Simulation summary

Crystal & Space group & System & Method & Result & measured \\
\hline
K & Im-3m & -1% biaxial strain in the (001) plane & HISS & theoretical energy gap 0.00 eV & unstrained K (Im-3m): band gap 0 eV (a metal, no gap) \\
3C-SiC & F-43m & - & CAM-B3LYP & theoretical energy gap 5.48 eV & band gap 2.2 eV (β (cubic, diamond-type)) \\
Ga$_4$Al$_3$Sb$_7$ & R3m & - & DFT-HSE06 & theoretical min. direct gap 1.089 eV & - \\
Li$_3$Ga & Fm-3m & (110)-plane biaxial strain: -2.4% & DFT (LDA) & lowest optical-branch frequency at the BZ center (negative for an imaginary mode) 227.0 cm^-1 & - \\